| Compound | Space group | Case | Functional | Remark | Result | experimental value |
|---|---|---|---|---|---|---|
| Zr2TiIr3BiSb2 | I-4m2 | - | Meep, on r2SCAN with the gap of HSE06 | - | wire-grid polarizer extinction ratio at 365 nm 55.1 dB; transmittance of the wire-grid polariser at a wavelength of 365 nm 56 % | - |
| ErBiO4(110) surface | P2/c | - | DFT (r2SCAN) | - | surface energy 1.07 J/m2 | - |
| HgTe6 | C2 | temperature: 300, carriers: electrons, doping: 19 | DFT (r2SCAN) | - | thermoelectric power factor (PF) anisotropy ratio, best/worst axis, with electron doping optimised for the best axis (AMSET, T = 300 K) 1.8; zT_max (n-type, 300 K, assumed κ_lat) 0.60; electron DP constant 1.7 eV; high-frequency dielectric constant ε∞ used in the AMSET calculation 25.4 | - |
| Sc4Hf2TaWOs8 | P4/mmm | - | DFT (r2SCAN) | - | electron-phonon resistivity at 300 K 6.4 μΩ cm | - |
| CoSbSe | Pca21 | - | DFT (r2SCAN) | - | V/N 18.1 Å³ per atom | - |
| Ta5W4B2 | Pmmn | - | DFT (r2SCAN) | - | formation energy -0.38 eV per atom | - |
| Sb2SeS2 | Pnma | - | TASK | - | calculated band gap Eg 1.65 eV | Sb2SeS2 (alloy, Pnma): band gap 1.42 eV (film, optical transmission) |
| BaPd3Sb4 | Cmcm | - | DFT (r2SCAN) | - | crystal density 7.53 g/cc; decomposition energy ΔEd (compound minus competing phases) 107 meV/atom; E_coh 3.63 eV per atom; density of states at the Fermi level 0.39 per eV per atom | - |
| MoGaGe2 | P4_2/mnm | - | DFT (r2SCAN) | - | V/N 18.9 Å³ per atom | - |
| Ca2PbGe2SiO9 | P-1 | - | DFT (r2SCAN) | - | net magnetization 0.00 μB/atom | - |
| LaTaO4 | P21/c | - | hybrid DFT (HSE06) | - | calculated band gap Eg 5.54 eV | - |
| CoAsTe | Pbca | - | r2SCAN+rVV10 | - | crystal density 8.06 g/cc; decomposition energy ΔEd (compound minus competing phases) -6 meV/atom; E_coh 3.77 eV per atom | - |
| D022-TiGa3 | I4/mmm | - | DFT (r2SCAN) | - | net magnetization 0.00 μB/atom | - |
| MgSb2O4 | P42/mbc | - | DFT (r2SCAN) | - | bulk modulus B 57 GPa | - |
| PbCuOTe | P4/nmm | - | DFT (r2SCAN) | - | reflectivity difference ΔR between polarisations at λ = 555 nm 7 points | - |
| GaS | P2/m | - | HSE06+D3 | - | calculated band gap Eg 2.67 eV | GaS (β): band gap 2.5 eV (indirect) |
| Li6WNiAs4 | I222 | - | r2SCAN+rVV10 | - | modulus of rigidity 35 GPa; Young's modulus E 85 GPa | - |
| IrO3(21-31) surface | R-3c | - | DFT (r2SCAN) | - | surface energy 1.16 J/m2 | - |
| CdAlGe3Si3AsS | R3m | (0001) surface | DFT (r2SCAN) | may be polar | surface energy 0.87 J/m2 | - |
| YTaIr2Sb2(100) surface | I-42d | - | DFT (r2SCAN) | - | surface energy 1.75 J/m2 | - |
| Hf2Mo2C3 | C2/m | - | r2SCAN, from the optical spectrum | - | ωp,intra 4.24 eV | - |
| Li3Mg2Si5 | P4/mmm | - | DFT (r2SCAN) | - | modulus of rigidity 43 GPa; Young's modulus E 104 GPa | - |
| Cs3SbTe4(230) surface | Pnma | - | r2SCAN+rVV10 | - | surface energy 0.28 J/m2 | - |
| ScAlO3 | C2/m | temperature: 300, grain: 20 | DFT-PBEsol | - | κ_lat,c (300 K, BTE, PBEsol) 19.88 W/m-K | - |
| Na2CdF4 | Fd-3m | - | DFT (r2SCAN) | - | bulk modulus B 53 GPa | - |
| ordered Cs2.5Rb0.5InBiAs(100) surface | C2/m | - | r2SCAN+rVV10 | - | valence band maximum below the vacuum level 2.15 eV | - |
| CaNd2B15H2 | I4/mmm | - | DFT (r2SCAN) | - | modulus of rigidity 86 GPa; Young's modulus E 212 GPa | - |
| Mo2Be2C3 | P6_3/mmc | - | DFT (r2SCAN) | - | bulk modulus B 303 GPa | - |
| Sr3Sn2O7 | Cmc2_1 | wavelength: 193, thickness: 2000, diameter: 80, bias: 5, gap: G0W0, bands: semilocal | a photodiode's simulation (drift-diffusion, with G0W0's gap and AMSET on r2SCAN's bands) | - | photodiode 3 dB bandwidth 3.96 GHz; quantum efficiency at a wavelength of 193 nm 100 %; bandwidth-efficiency product (BEP) 3.96 GHz; photocurrent density at saturation 478.0 A/cm² | - |
| ordered Sr0.5Ca0.5In2SbAs(001) surface | P2_1/m | - | r2SCAN+rVV10 | - | surface energy 0.47 J/m2 | - |
| tetragonal CeC2 | I4/mmm | no spin | DFT (r2SCAN) | - | formation energy -0.28 eV per atom | CeC2 (tetragonal, I4/mmm): formation enthalpy -97.1 kJ/mol (298 K) |
| Mn5TiO12 | C2/m | - | hybrid DFT (HSE06) | - | calculated band gap Eg 2.00 eV | - |